According to r2SCAN+rVV10, the (113) surface of orthorhombic GaInS2 (Cmc2_1) has a surface energy of 0.7 J/m^2.
At the DFT-HSE06 level, ScAlN2 (P3m1) shows a net spin moment of 0.0 Bohr magnetons per atom.
According to DFT-r2SCAN, monoclinic MgNa2SiSe4 (C2) has a compression modulus of 22 GPa.
According to DFT-r2SCAN, Ba4GeO (Cmcm) has a calculated density of 4.24 g/cm3, an E_hull (compound itself excluded from the hull) of 89 meV atom⁻¹, a cohesive energy E_c of 3.65 eV per atom and a DOS at the Fermi level of 0.42 per eV per atom.
According to r2SCAN+rVV10, the (010) surface of orthorhombic Al3InSb4 (Pmn2_1) has a surface energy of 0.6 J/m^2.
At the DFT-HSE06 level, Ba2Ca2Sn3O10 (Cmce) shows a computed smallest valence-to-conduction band separation at the same k-point of 3.31 eV and a computed energy gap including spin-orbit interaction of 3.28 eV.
At the DFT-PBEsol level, the (111) surface of tetragonal Ga6PtK (P4/mmm) shows a surface energy of 0.9 J/m^2.
According to r2SCANh, Ag48PbS23 (Amm2) has a computed band gap E_g of 0.6 eV.
According to DFT-HSE06, trigonal CuYTe2 (P-3m1) has a computed smallest valence-to-conduction band separation at the same k-point of 1.94 eV and a computed energy gap including spin-orbit interaction of 1.29 eV. In experiments on CuYTe2 (low-temperature trigonal, P-3m1), the band gap is 0.6 eV (ceramic).
According to r2SCAN+rVV10, tetragonal MoTaSe (P4/nmm) has an average volume per atom of 18 Å³/atom.
According to r2SCAN+rVV10, the (001) surface of tetragonal Ir3ThCsSi3 (P4/nmm) has a surface energy of 0.1 J/m^2.
At the a hybrid's calculation of manganese's light (HSE06 ΔSCF on r2SCAN+U's structure, scaled to measurement) level, orthorhombic Zr2MgO5 (Cmcm) shows a Mn²⁺ emission energy of 1.87 eV.